Simulation summary

r2SCAN run on Ge2PtSiSr (I4mm, no. 107) finished: out-of-plane (c-axis) ρλ product = 18.13 10⁻¹⁶ Ω m²
r2SCAN run on cobalt vanadium silicide (Co2VSi2) (I4/mmm, no. 139) finished: mean atomic volume = 12.1 Å³/atom
HISS run on rubidium silver fluoride (RbAg2F3) (Immm, no. 71) finished: theoretical energy band gap = 2.92 eV
PBEsol+D3(BJ) run on CO2 (R-3m), at 3 GPa finished: mean atomic volume = 11.3 Å³/atom [measured: CO2 (Pa-3) at ambient pressure: volume 14.82 Å³/atom (150 K, diffraction)]
r2SCAN run on AgZnGaAl2 (I4mm) finished: electronic DOS in a window of about ±0.2 eV centered on the Fermi energy = 0.238 states/eV per atom, unscreened plasma energy averaged over polarisation directions = 6.348 eV, free-carrier plasma energy in the ab plane = 7.322 eV, Drude plasma energy ħω_p along the c axis = 3.698 eV, orientation-averaged ρλ product = 13.75 10⁻¹⁶ Ω m², basal-plane ρλ = 10.39 10⁻¹⁶ Ω m²
r2SCAN+D3(BJ) run on HfTi2S5Se (P3m1) finished: unit-cell parameter a = 3.507 Å, unit-cell edge length c = 17.47 Å, theoretical density = 4.582 g cm⁻³, average nearest-neighbor distance = 2.473 Å
PET-MAD-S 1.6 (machine-learned potential) run on L10 IrTa finished: mean atomic volume = 16.0 Å³/atom [measured: IrTa (Pmma): volume 15.47 Å³/atom (diffraction)]
r2SCAN run on magnesium zinc oxide (MgZn5O6) (C222, no. 21) finished: unit-cell parameter a = 4.553 Å, lattice parameter b = 13.66 Å, unit-cell edge length c = 4.553 Å, theoretical density = 5.246 g cm⁻³, average nearest-neighbor distance = 1.968 Å
r2SCAN run on Ti5Ni3 intermetallic (P4/mmm, no. 123) finished: mean atomic volume = 14.2 Å³/atom
PBEsol run on LaPt4Al3 intermetallic (R-3m, no. 166), +2.25% biaxial strain in the (11-20) plane, other dimensions held (remark: without LO-TO splitting) finished: ω_max(Γ) = 338 cm-1
LDA run on AgCuGa2S2Se2 (P1, no. 1) finished: electron band mass = 0.07 m₀
r2SCAN+rVV10 run on HfNi4Au (F-43m) finished: E_f = -0.44 eV atom⁻¹
HSE06 run on cesium lithium zinc oxide (CsLiZnO2) (I-4m2, no. 119) finished: theoretical energy band gap = 4.12 eV
DD-RSH-CAM run on Al2STe2 (Imm2, no. 44) finished: theoretical energy band gap = 3.63 eV
r2SCAN run on beryllium zinc sulfide (BeZn3S4) (R3m, no. 160), +2.4% uniaxial strain along [1-100] finished: static k value = 8.5
vdW-DF-C09 run on Ir3Ru (P4/mmm) finished: mean atomic volume = 13.9 Å³/atom